| formula | space group | case | theory | remark | result | observed |
|---|---|---|---|---|---|---|
| Ga3BP3Sb | Amm2, #38 | - | r²SCAN | - | enthalpy of formation -0.3 eV atom⁻¹ | - |
| B19 MoIr | Pmma | +2% biaxial strain in the (001) plane | r²SCAN | doubtful: differences from other cells or methods may come from unequal k-meshes, smearings or other settings; without LO-TO splitting | ω_max(Γ) 219 cm-1 | - |
| A15 Nb3Si | Pm-3n | +1% uniaxial strain along [110] | r²SCAN | - | mean atomic volume 17 Å³ per atom | unstrained Nb3Si (Pm-3m): volume = 18.79 Å³/atom (diffraction) |
| Sn2CSi5 | P-42m, #111 | - | HISS | - | calculated E_g 0.0 eV | - |
| In2Mg2I3BrCl2 | Fmmm, #69 | - | HSE | - | enthalpy of formation -1.2 eV atom⁻¹ | - |
| InZr6Si | Pm-3, #200 | - | r²SCAN | - | density 6.718 g cm⁻³; average nearest-neighbor distance ⟨d_NN⟩ 2.825 Å; unit-cell edge length a 5.546 Å; mean distance d_avg of the 12 nearest atoms from the Si site 3.092 Å | - |
| AlTaN | P4/nmm, #129 | - | r²SCAN-L | - | mean atomic volume 13 Å³ per atom | - |
| Al2Ni2Ba | C2/m, #12 | using the BaNi2Ga2 cell parameters | HSE | - | D(E) averaged from about 0.2 eV below to about 0.2 eV above E_F 0.469 states/eV per atom | - |
| NbOBr2I | C2/m, #12 | - | LDA | doubtful: it includes the strain energy of another functional's geometry | enthalpy of formation -1.6 eV atom⁻¹ | - |
| wurtzite zinc(II) selenide | - | - | BLYP | - | mean atomic volume 25 Å³ per atom | volume = 22.39 Å³/atom (diffraction) |
| AlGa3P2As2 | Fmm2, #42 | sheared by +1.8% between the [010] and [001] axes | r²SCAN+D3(BJ)-ATM | - | mean high-frequency relative permittivity 9.597; mean long-wavelength refractive index 3.098 | - |
| As4Se3O4 | Amm2, #38 | - | r²SCAN | - | density 5.413 g cm⁻³; average nearest-neighbor distance ⟨d_NN⟩ 2.178 Å; unit-cell edge length a 7.889 Å; cell length b 3.465 Å; c-axis length 13.48 Å; mean distance d_avg of the 4 nearest atoms from the As site 2.189 Å | - |
| ZrCaGeO5 | C2/c, #15 | ε_biax = +1.6% in the (001) plane, all other strains zero | DD-RSH-CAM | - | calculated E_g 7.3 eV | - |
| Ni2CoRu3 | Pmmm, #47 | - | r²SCAN | - | D(E) averaged from about 0.2 eV below to about 0.2 eV above E_F 1.077 states/eV per atom; spin polarisation of the electronic states near the Fermi level -3.87 %; maximum atom-resolved spin moment 1.753 μB | - |
| niobium monoxide (NbO) | Pm-3m, #221 | [111] axis strained uniaxially by +0.5% | LAK | - | calculated E_g 0.0 eV | unstrained NbO (Pm-3m): band gap = 0 eV (a metal, no gap) |
| SnAgSc | P63mc, #186 | - | HSE12 | - | calculated E_g 0.0 eV | - |